Simulation summary

compound  symmetry  system  functional  computed E_gap [eV]  measured
In2O3  Pbcn  +1.5% uniaxial strain along [010], other dimensions held  GW (G₀W₀@PBE)  1.71  unstrained In2O3 (Ia-3): optical gap 3.7 eV (roughly, the onset of strong absorption, above a weak onset, at an unstated temperature)
ordered In0.25Al0.75Sb0.25As0.75  Pm, #6  -  PBEsol  0.62  -
YMo5  P4/mmm, #123  lattice fixed to that of ScMo5  vdW-DF-cx  0.00  -
SrGe2Br6  C2/m, #12  -  DD-r²SCANH  4.03  -
Ba3PtO4  I4/mmm  -  DD-r²SCANH  3.46  -
GeSbS3  R3m  -  LDA  0.00  -
Zn3SSe2  I-4m2  +2.4% biaxial strain in the (001) plane, other dimensions held  HSE06  2.46  -
BaCu2GeS4  P3121, #152  P = 1 GPa  r²SCAN  1.52  BaCu2GeS4 (P3121) at ambient pressure: band gap 2.49 eV (UV-vis diffuse reflectance)
Zr6NiGa2  P-62m, #189  -  HSE12  0.00  -
LaGa3Al4  P4/mmm, #123  -  HSE12  0.00  -
KLiMgTe2  I-4m2, #119  -  HSE06  3.00  -
fluorite-type CuAl2  -  -  PBEsol  0.00  CuAl2 (CuAl2 type, I4/mcm): band gap 0 eV (a metal, no gap)
HgSe  P3221, #154  -  MGGAC  1.96  HgSe (F-43m): band gap 0.0 eV (zero-gap material)
NaY2AgSe4  P2/m, #10  -  WC  1.51  -
SrMnCoP2  I-4m2, #119  -  BLYP  0.00  -
normal spinel Mg2TiO4  Fd-3m, #227  -  LDA+U  4.66  -
hexagonal-diamond Ge  -  +2% uniaxial deformation along [1-100]  vdW-DF3-opt2  0.00  -
Ba2C3  Pnnm, #58  -  DD-RSH-CAM+SOC  1.53  -
MnHfO3  R-3, #148  lattice fixed to that of MnPtO3  PBEsol+DMFT  4.17  -
LiCdPTe4  I-4  -2.4% uniaxial strain along [110], other dimensions held  HSE06  1.38  -
AgIn2GaF6  P-3m1, #164  -  HSE06  3.86  -
Ag2ScGaSe4  I-4, #82  -  r²SCAN  1.80  -
ordered Zn0.5Cd0.5S0.5Se0.5  Cm, #8  P = 1.5 GPa  evGW@r²SCAN  2.66  Zn0.5Cd0.5S0.5Se0.5 (wurtzite, P63mc): band gap 2.43 eV (film, 300 K, optical transmission)
In3AlNSb3  Amm2, #38  [010]–[001] shear strain: +3%  HSE06  0.00  -